With GGA-PBEsol, we obtain for C4Mo3Ta (Pm-3m, #221) a ΔEf of -0.11 eV/atom.
With GGA-PBE, we obtain for Ba2NaRuO6 (Fm-3m) (remark: doubtful) a ΔEf of -1.87 eV/atom.
Calculations on Ga2In2SSe3 (P3m1, #156) with PBE+D4 (remark: doubtful: it includes the strain energy of another functional's geometry) yield a ΔEf of -0.52 eV/atom.
Calculations on Ge2Pb (P3m1, #156) with PW91 (remark: doubtful: it includes the strain energy of another functional's geometry) yield a ΔEf of 0.21 eV/atom.
Calculations on In2GaAlP4 (R3m) with GGA-PBEsol yield a ΔEf of -0.31 eV/atom.
With vdW-DF2, we obtain for PbCdSe2 (P-6m2) (remark: doubtful: it includes the strain energy of another functional's geometry) a ΔEf of -0.37 eV/atom.
Calculations on La5Pb3 (P63/mcm, #193) with GGA-PBE yield a ΔEf of -0.56 eV/atom. Measurements on La5Pb3 (P63/mcm) find a formation enthalpy of -577 kJ/mol (300 K, direct isoperibol calorimetry).
Calculations on Al6HfNb (C2/m, #12) with DFT-LDA (remark: doubtful: it includes the strain energy of another functional's geometry) yield a ΔEf of -0.43 eV/atom.
Calculations on Al3As6BiGa4 (I-4m2, #119) with MACE-MPA-0 (machine-learned potential) yield a ΔEf of -0.31 eV/atom.
Calculations on Ru2Si2SrZr (P4mm, #99) with GGA-PBE yield a ΔEf of -0.55 eV/atom.
With GGA-PBE, we obtain for O4TiW (Cmmm, #65) a ΔEf of -2.40 eV/atom.
Calculations on N3Nb2V (C2/m, #12) with r²SCAN yield a ΔEf of -1.15 eV/atom.